Simulation summary

[MACE-MPA-0 (machine-learned potential)] SnTiSi2O8 in Pmmm, No. 47: formation enthalpy = -2.5 eV atom⁻¹
[r²SCAN] SrAlSn in P-6m2, on the lattice of SrAlGe: calculated bandgap = 0.0 eV
[GGA-PBEsol] VIn3O6 in R3, No. 146 (remark: doubtful): maximum site-projected spin moment = 1.386 μ_B
[PBE+U] NiO, two-dimensional structure, +2.4% in-plane uniaxial strain perpendicular to the shortest lattice vector: maximum site-projected spin moment = 1.789 μ_B
[GGA-PBEsol] B2 NiMn in Pm-3m: V/N = 12 Å³/atom; vs experimental value: volume 13.23 Å³/atom (diffraction)
[MACE-MPA-0 (machine-learned potential)] B1 TiC, P = 5 GPa: V/N = 10 Å³/atom; vs experimental value: TiC (Fm-3m) at ambient pressure: volume 10.13 Å³/atom (diffraction)
[GGA-PBE] InGa2BSb4 in P3m1, No. 156: stiffness matrix element C44 = 23.54 GPa, Poisson's ratio (Hill) = 0.265, empirically estimated Vickers hardness = 3.912 GPa, v_L (polycrystal) = 3.845 km/s, aggregate shear-wave velocity V_S = 2.173 km/s, θ_D^el = 235.7 K
[r²SCAN] Li2CdPd in Fm-3m, No. 225, lattice fixed to that of Li2CdPb: DOS within ~0.2 eV of E_F = 0.312 states/eV per atom, Fermi velocity averaged over the Fermi surface = 8.955 10⁵ m/s